Simulation summary

HSE06 on r²SCAN geometries predicts that an H atom (neighbours Ga at 1.63 Å (which has 3 O), Zn at 1.84 Å (4 O); nearest O at 2.60 and 2.67 Å) at an O vacancy holding one H (charge +1; as H on metal; the missing O was bonded to 1 In, 1 Ga and 1 Zn; nearest metals Zn at 2.0 Å, Ga at 2.0 Å, In at 2.5 Å, Ga at 2.7 Å and Ga at 3.1 Å) in amorphous InGaZnO₄ (remark: such values missed their lab check, which had only other elements; a learned potential made the glass) has a C_Q(²H) of 0.058 MHz and a quadrupole asymmetry parameter η of 0.48.
optB88-vdW//r²SCAN+rVV10 predicts that MoCl5 adsorbed on a full inhibitor layer of bis(dimethylamino)dimethylsilane (bound by SiMe2(NMe2)2 → SiC4H12N* + C2H6N*; 1.1 per nm²) on clean TiN (100) facet (A = 1.78 nm² per cell) (remark: not checked against measurements) has a molecular E_ads, negative for exothermic adsorption of -3.90 eV.
PBEsol on r²SCAN geometries gives Mn_Pt at the (111) CTB in cubic Pt (Fm3̄m, #225) (remark: not checked against measurements) a segregation energy at the site closest to the fault plane (negative = bound) of 0.023 eV and a minimum segregation energy among sites near the fault, negative if attractive of -0.019 eV.
TASK on r²SCAN geometries gives Si₃Ge (P-4m2) doped with tin to 3.8×10²⁰ cm⁻³ (3.12% of the germanium sites) (long-range-ordered alloy, regularly spaced neutral dopants, constrained to the pristine r2SCAN cell, no SO coupling) (remark: not checked against measurements) a number of delocalized host-band carriers per dopant atom of 0.00.
r²SCAN+rVV10 with PBEsol's Born charges and ε∞ predicts that rutile TiO2 with 2 Al for Ti and 1 O vacancy in 8 formula units (lowest arrangement found, (101) film clamped to the lattice of IrO2, space group P1, the ideal rutile cell's axes, single domain at 0 K and fixed strain) (remark: this method missed its lab check; undoped rutile TiO2 comes out much too soft) has a ΔD/(ε0 ΔE) normal to the film between E = ±1 MV/cm of 59.5, an out-of-plane ΔP at 1 MV/cm (stiffer polarity) of 5.07 μC/cm² and an energy-storage density W at 1 MV/cm normal to the film in the stiffer sense of 2.48 J/cm³.
r²SCAN-D4//ωB97X-D3(BJ) predicts that gaseous W(CO)(NO) (name: carbonyl(nitrosyl)tungsten) (remark: the quartet is spin-contaminated, so the true gap may differ much) has a ΔEel(doublet → quartet) of 0.30 eV.
HISS gives an Al_Hf center in monoclinic HfO₂ (P2₁/c, #14) (μ_tot(q = 0) = 1 μB, μ_tot(q = -1) = 0 μB) (remark: the same atoms are lower as another defect; the carrier changes its orbital on the way; the host also self-traps holes; from an extrapolated curve; such barriers missed their lab check, and real ones can be far lower) a classical hole-capture energy barrier from the crossing of the configuration-coordinate curves, initial charge -1 of 0.00 eV.
optB86b-vdW gives a bilayer of α-In2Se3-type Ga2Se3 (fourfold side up) on α-In2Se3-type Ga2Se3 (fourfold side down) in AbBcA BcAaB stacking (stacking listed bottom to top, anions in uppercase) (remark: not checked against measurements; sensitive to the choice of valence shells) a perpendicular distance between facing atomic planes of neighbouring layers of 3.033 angstrom.
HSE06 (relaxed in HSE06) gives an O₂ molecule at an interstitial site in amorphous InGaZnO with an In:Ga:Zn ratio of 1:4:1 (site adjoining a void, optimized at q = 0 to O₂ of spin multiplicity 3, one O with a 2.44 Å bond to Zn, the other with no M–O bond, εF at the CBM, chemical potential from O₂ gas) (remark: a learned potential made the glass; not checked against measurements, and a related check on crystals missed; without dispersion; one site in one model) a formation energy of the defect in the 0 charge state of 1.61 eV, a formation energy of the defect in the -1 charge state of 0.91 eV and a formation energy of the defect in the -2 charge state of -0.36 eV.
r2SCAN predicts that an ordered alloy with Ti on 1 of 16 Si sites in Si (Fd-3m) (neutral Si15Ti cell of symmetry F-43m, in tension along [111], other stresses relaxed) has a ΔV/V0 at 15% tensile strain of 8.6 %, a ΔV/V0 at 17.5% tensile strain of 10.3 %, a ΔV/V0 at 18.4% tensile strain of 10.8 %, a ΔV/V0 at 20% tensile strain of 11.6 % and a ΔV/V0 at 22.5% tensile strain of 14.1 %.
ωB97M-V//ωB97X-D3(BJ) predicts that the reaction RuI(CO)(g) + e⁻ → RuI⁻(g) + CO⁺(g) + e⁻ (remark: not checked against measurements; a ground state's spin is unsure) has an Eth (thermochemical, 0 K) of 14.33 eV.
a mean-field microkinetic model on optB88-vdW//rev-vdW-DF2 (worse than guessing on published processes) predicts that thermal ALD of RhSi on Si-terminated MnP-type RhSi(011) (axes b < a < c) from [RhCl(CO)2]2, then SiH4, then H2 (doses: 10 Pa for 2 s then 100 Pa for 10 s then 100 Pa for 10 s, with 5 s purges) (remark: this model missed its lab check; growth from the precursor alone may be false; the model has no sink for the precursor's carbon, so any that stays limits growth; some by-products' volatility is assumed; saturation is unsure, as dense layers rebuild the surface; no growth of RhSi, with solid SiO2 favoured; that may be false, as this functional puts deposition too far uphill) has a net Rh GPC at 100 °C of 0.027 atoms/nm² and a net Si GPC at 100 °C of 0.036 atoms/nm².
a collision-limit estimate on PBE0-D3(BJ) predicts that the gas-phase reaction BiMe2 → BiMe + Me (remark: not checked against measurements) has a log₁₀ of the upper-bound high-pressure-limit rate coefficient in s⁻¹ at 200 °C of -1.2, a log₁₀ of the upper-bound high-pressure-limit rate coefficient in s⁻¹ at 300 °C of 2.0 and a log₁₀ of the upper-bound high-pressure-limit rate coefficient in s⁻¹ at 400 °C of 4.2.
PBEsol predicts that orthorhombic Pca21 ZrO₂ in which Y atoms clustered next to one another take 12.5% of the metal sites and 3.12% of the O atoms are removed to balance the charge (σ = 0, Zr₂₈Y₄O₆₂ supercell) (remark: the polar phase is strongly distorted) has an a of 5.242 angstrom, a lattice parameter b of 5.096 angstrom and a lattice parameter c of 5.125 angstrom.
ωB97M-V/C-PCM//B3LYP-D4 gives the breaking of the Si-O bond of Si(OH)F₂-OH with H₃PO₄ as the aqueous etchant (associative pathway, 3 additional explicit waters, etchant concentration 1 mol/L) (remark: this method missed its lab check) a maximum Gibbs energy rise from the reactants or any minimum to a later transition state at 25 °C of 30.8 kJ mol⁻¹ and a log10 k (Eyring, per bond, k in s⁻¹, 25 °C, 1 M etchant) of 7.4.
HSE06 gives gold atom replacing tellurium in a free-standing 2H-MoTe₂ monolayer (remark: such sites, shapes and spins missed their lab check) a net spin magnetic moment (q = -1) of 2 Bohr magnetons, a nearest-neighbor Au–Mo distance in charge state -1 of 2.74 angstrom and a QB(Au) at q = -1 of -0.44 e.
HSE06 on r²SCAN geometries predicts that an H atom (neighbours Zn at 1.62 Å (which has 4 O), In at 2.07 Å (5 O); nearest O at 2.56 and 2.61 Å) at interstitial H (charge -1; as H on metal; nearest metals Zn at 1.6 Å, In at 2.1 Å, Zn at 2.6 Å, Zn at 3.2 Å and Zn at 3.2 Å) in amorphous In-Zn oxide (In:Zn = 1:5) (remark: such values missed their lab check, which had only other elements; a learned potential made the glass; usually not the lowest form at this charge) has a C_Q(²H) of 0.050 MHz and a quadrupole asymmetry parameter η of 0.53.
HISS predicts that an As dangling bond (backed by one Al, one Ga and one In) with S in place of the As near the interface of Al2O3 on As-terminated In0.5Ga0.5As(001) (0.8 Å inside In₀.₅Ga₀.₅As from interface 2, where its bottom As-terminated (001) surface meets Al₂O₃) (remark: one site in one model; shallow levels aren't counted) has an equilibrium defect charge state across the full band gap of In₀.₅Ga₀.₅As of 0.00 e.
r²SCAN+rVV10 predicts that the band of the antisymmetric C-H stretch of CH3 bonded to Si (4 modes per cell) at the reacting site after the step O-H* + SiMe2(NMe2)2 → O-SiMe2(NMe2)* + HNMe2 on hydroxylated α-Al2O3(0001), with 15.3 bridging OH per nm² (1.4 nm² cell) (remark: not checked against measurements; the product may have lower forms) has an infrared intensity I⊥ (per cell, field perpendicular to the surface plane) of 11 km/mol.
r2SCAN gives Fᵢ-F_O in alpha-quartz O₂Si (P3₂21, #154) (lowest-energy configuration for each charge state) (remark: the pair may not be bound; not checked against measurements) a (−2/0) transition level above the valence band of 6.17 eV, a pressure coefficient of the energy separation from the VBM up to the (0/-2) level of -33 meV/GPa and a shift per unit pressure of the (0/-2) trap depth measured from the conduction band edge, EC − ET of 126 meV/GPa.
CCSD(T)//ωB97X-D3(BJ) predicts that the gas-phase EI fragmentation pathway ReO₂(OH) + e⁻ → ReO(OH) + O⁺ + 2e⁻ (remark: not checked against measurements; a large triples correction) has an Eth (thermochemical, 0 K) of 20.49 eV.
r²SCAN-D4//ωB97X-D3(BJ) predicts that the gas-phase EI fragmentation pathway MoCl₂Br₃ + e⁻ → MoCl₂Br₂ + Br⁺ + 2e⁻ (remark: not checked against measurements) has an Eth (thermochemical, 0 K) of 13.25 eV.
r²SCAN+rVV10 predicts that polar orthorhombic Hf₀.₅Zr₀.₅O₂ (space group 29) with cation-site Gd at 6.25% and compensating O vacancies on 1.56% of the O sublattice ((001) film, -1% biaxial strain, Hf₁₅Zr₁₅Gd₂O₆₃ SQS cell, homogeneous polarization switching with polar and spacer layers interchanged) (remark: 4f levels left out) has a transition-state cell volume normalised by the number of cation sites of 33.49 Å3 and a computed band gap (at the transition state) of 4.05 eV.
harmonic transition-state theory on optB88-vdW//rev-vdW-DF2 gives Mo(NH)Br* dissociation to Mo(NH)* and Br* on the Mo/N termination of β-Mo₂N(001) (remark: the same calculation in rev-vdW-DF2 missed its lab check on barriers; the saddle has no imaginary mode on a rigid slab; the program warned about an electronic state) a base-10 logarithm of the forward reaction rate constant in s⁻¹ at 200 °C of 5.2, a base-10 logarithm of the forward reaction rate constant in s⁻¹ at 300 °C of 6.6 and a base-10 logarithm of the forward reaction rate constant in s⁻¹ at 400 °C of 7.5.
CCSD(T)//ωB97X-D3(BJ) predicts that the gas-phase dissociative electron attachment e⁻ + SiH2(OiPr) → SiH(OiPr) + H⁻ (remark: not checked against measurements) has an Eth (thermochemical, 0 K) of 1.55 eV.
r²SCAN+rVV10 predicts that a single Mo adatom on W(110) with In in a quarter of its top layer (remark: not checked against measurements; the added element's arrangement is assumed) has a lowest hopping diffusion barrier of 2.006 eV and an activation energy for adatom exchange with a surface atom of 2.489 eV.
r2SCAN gives RhAs (Pnma) (axes b < a < c) a lattice constant a of 5.672 angstrom, a b of 3.614 angstrom and a c of 6.092 angstrom. As measured, it has a = 5.62, b = 3.58, c = 6 Å (diffraction, on the paper's own axes).
PBEsol ΔSCF on r²SCAN+rVV10 geometries predicts that a Cl atom (bonded to 3 Ru of the surface) of adsorbed atomic Cl on Ru(0001) (clean surface) (adsorption density 0.99 nm⁻²) has an EB(Cl 2p3/2) (EF = 0, calibrated to one experimental line) of 198.98 eV.
r2SCAN predicts that the O vacancy in Mo(110)/m-HfO₂(010)/Mo(110) with Δn_O = +5.6 nm⁻² (distance to the outermost electrode plane 1.9 Å, interface 1, neighbours: 2 Hf, 1 Mo, sheet density 9.4×10¹³ cm⁻²) (remark: one site in one model) has a number of electrons donated to the metal gate by the defect, Bader partitioning of 0.81 and a separation of the closest Mo–Hf pair of neighbours across the vacancy of 3.18 angstrom.
r²SCAN+rVV10 predicts that the reaction HI(g) → I(surface) + 1/2 H2(g) on initially bare Cu(111), after adsorbing 4.6 I per nm² (0.66 nm² cell) (remark: this method missed its lab check) has a mean differential reaction energy over the range from zero to this coverage of -2.02 eV.
HSE06 predicts that cerium-doped tetragonal-phase ZrO₂ (P42/nmc), doping level 18.8% of cation sites (zero stress, one Zr₂₆Ce₆O₆₄ special quasirandom structure (SQS)) (remark: not checked against measurements) has a short lattice constant of the pseudocubic cell of 5.140 angstrom, an intermediate edge length of the pseudocubic cell of 5.141 angstrom and a length of the longest pseudocubic cell edge of 5.250 angstrom.
r²SCAN+rVV10 predicts that Hf₀.₅Zr₀.₅O₂ with the monoclinic P21/c structure, Ca acceptors on 6.25% of the cation sublattice, O-site vacancies (3.12%) providing charge compensation (zero stress, one Hf₁₅Zr₁₅Ca₂O₆₂ special quasirandom structure (SQS)) has an average AIM (Bader) charge of Ca of 1.58 e, an average AIM (Bader) charge of Hf of 2.72 e, an average AIM (Bader) charge of Zr of 2.67 e and an average AIM (Bader) charge of O of -1.36 e.